DFT results

| compound | symmetry | case | functional | remark | result | experiment |
|---|---|---|---|---|---|---|
| BiSbTe3 | - | isolated sheet | PBEsol | doubtful | electron affinity 3.88 eV | - |
| WGeSi | I4mm | - | PET-MAD-S 1.6 (machine-learned potential) | without LO-TO splitting | top optical phonon 361 cm⁻¹ | - |
| BiSbSe3 | R3m | Ge incorporated on the Sb sublattice, substituted fraction x = 1/7 | PET-OMat-S+D3(BJ) (machine-learned potential) | - | substitution energy 0.15 eV | - |
| zinc-blende GeC | F-43m | neutral C vacancy, 32-atom cell | r2SCAN | - | largest spin moment on one atom 0.186 μB | - |
| SnCl4 (tin(IV) chloride) | P2/c | - | PBE+D3(BJ) | doubtful | volume 27.2 Å³ per atom | - |
| ordered Ta0.5Nb0.5P | Imm2 | - | PBEsol | - | density of states within about 0.2 eV of the Fermi level 0.186 states/eV per atom | - |
| (1 0 0) LaCuSb2 surface | P4/nmm | film thickness 6.6 Å | PBE | doubtful | density of states within about 0.2 eV of the Fermi level 0.533 states/eV per atom | - |
| (11-20) Hf4C3N surface | R-3m | film thickness 4.9 Å | PBE | - | work function 3.51 eV | - |
| ordered CuSe0.5Te0.5 | Pmm2 | isolated sheet, 1L nanosheet | PBE+D3(BJ) | doubtful | work function 5.07 eV | - |
| Zn3STe2 | C222 | - | PBEsol | - | volume 24.8 Å³ per atom | - |
| ordered AlAs0.6Sb0.4 | Cm | - | PET-MAD-S 1.6 (machine-learned potential) | - | transverse speed of sound in a polycrystal 2.973 km/s; elastic Debye temperature 334.4 K | - |
| (1 0 0) ZrTiGeSi3 surface | C2 | film thickness 4.4 Å | PET-OMat-S (machine-learned potential) | - | surface energy 1.33 J/m² | - |
| rock-salt CsCl | Fm-3m | (001) surface, 13.8 Å film | r²SCAN+D3(BJ) | - | calculated smallest direct gap 5.401 eV | bulk CsCl (Pm-3m): band gap 8.4 eV (approximate, exciton absorption not clearly separated, optical absorption) |
| ScAlO3 (scandium aluminate) | C2/m | (0 0 1) surface plane, film thickness 12.8 Å | LDA | doubtful: it includes the strain energy of another functional's geometry | surface energy 1.18 J/m² | - |
| (11-20) GaAl2N3 surface | P-3m1 | film thickness 7.3 Å | r2SCAN | - | calculated smallest direct gap 0.531 eV | GaAl2N3 (alloy, P63mc): band gap 4.87 eV (film, optical transmittance and reflectance) |
| In3AlGa2N6 | C2/m | - | PBE | - | bulk modulus 185 GPa | - |